Computed values

We ran r²SCAN on HgBe3S3Se (#160) and found that its atomic volume is 17.6 Å^3/atom.
When Al4PAs3 (#38) (at 4 GPa) is calculated with WC, the atomic volume is 21.3 Å^3/atom.
We ran DFT-LDA on V2Ru (#164) and found that its atomic volume is 12.7 Å^3/atom.
When Ta2NbWO6 (#146) is calculated with r²SCAN, the atomic volume is 11.3 Å^3/atom.
When Sc4SiO8 (#12) is calculated with SevenNet-l3i5 (machine-learned potential), the atomic volume is 11.7 Å^3/atom.
We ran PET-OMat-S (machine-learned potential) on half-Heusler NbIrGe (-1.5% uniaxial strain along [111]) and found that its atomic volume is 18.2 Å^3/atom. When unstrained NbIrGe (Pnma) is measured, the volume is 15.52 Å³/atom (diffraction).
When rhombohedral LaGaO3 (R-3c) (+1.2% uniaxial strain along [1-100]) is calculated with PET-OMat-S (machine-learned potential), the atomic volume is 12.3 Å^3/atom. As measured, unstrained LaGaO3 (R-3c) has a volume of 11.91 Å³/atom (diffraction).
We ran r²SCAN on Ba3La2Y2O9 (#146) and found that its atomic volume is 18.5 Å^3/atom.
We ran r2SCAN+rVV10 on Ti2PdN (#166) and found that its atomic volume is 12.6 Å^3/atom.
When RbLi2BiBr6 (#148) is calculated with AM05, the atomic volume is 34.1 Å^3/atom.
We ran r²SCAN on InGaAsSb (#31) and found that its atomic volume is 28.5 Å^3/atom.
We ran r²SCAN on AgBSe2 (C2/c) and found that its atomic volume is 21.8 Å^3/atom.
When Sr3Sc2O5S (P4/mmm) is calculated with MACE-MPA-0 (machine-learned potential), the atomic volume is 16.5 Å^3/atom.
We ran PET-OMat-S+D3(BJ) (machine-learned potential) on AgZn2InSe4 (#121) (-3% biaxial strain in the (001) plane) and found that its atomic volume is 24.6 Å^3/atom.
We ran r²SCAN on HgCd2SSe2 (#156) and found that its atomic volume is 27.9 Å^3/atom.
When SrZn2InSi (#5) is calculated with r²SCAN, the atomic volume is 21.3 Å^3/atom.
When HfWS2Te2 (#187) is calculated with r2SCAN+rVV10, the atomic volume is 23.8 Å^3/atom.
When LaPtSb (#216) is calculated with GGA-PBEsol, the atomic volume is 25.8 Å^3/atom.
When SrYSn4 (#119) is calculated with GGA-PBEsol, the atomic volume is 29.6 Å^3/atom.
We ran DFT-LDA on HfAuIn (#216) and found that its atomic volume is 21.0 Å^3/atom.
We ran r²SCAN on AlNbO4 (#65) (-1% biaxial strain in the (100) plane) and found that its atomic volume is 10.1 Å^3/atom.
We ran PBE0 on TaNb3N4O4 (Cm) and found that its atomic volume is 13.3 Å^3/atom.
When In5N2As3 (I-4m2) is calculated with optB88-vdW, the atomic volume is 23.6 Å^3/atom.
We ran rVV10 on SO2 (#19) (at 4 GPa) and found that its atomic volume is 14.0 Å^3/atom. In experiments on SO2 (Aea2) at ambient pressure, the volume is 18.45 Å³/atom (143 K, diffraction).
We ran HSE on MnRuCoAl (#216) (remark: doubtful) and found that its atomic volume is 13.6 Å^3/atom.
We ran GGA-PBEsol on Cu2CdSnSSe3 (#8) (+2% uniaxial strain along [010]) and found that its atomic volume is 23.3 Å^3/atom.
We ran GGA-PBEsol on ZrCuAuZn (#216) and found that its atomic volume is 16.0 Å^3/atom.
When Co6SiGe2 (P-62m) is calculated with GGA-PBEsol, the atomic volume is 11.0 Å^3/atom.
When NiAs-type NiTe (#194) is calculated with HSE, the atomic volume is 17.9 Å^3/atom. Experimentally, NiTe (P63/mmc) has a volume of 18.45 Å³/atom (diffraction).
We ran r²SCAN on Pb2SSe (#166) and found that its atomic volume is 28.0 Å^3/atom.
We ran r²SCAN on Si (P21/m) and found that its atomic volume is 20.8 Å^3/atom. In the lab, Si (Fd-3m) shows a volume of 20.02 Å³/atom (298 K, diffraction).
We ran r2SCAN+rVV10 on 3R-MoS2 (R3m) and found that its atomic volume is 18.0 Å^3/atom. Measurements on it find a volume of 17.61 Å³/atom (diffraction).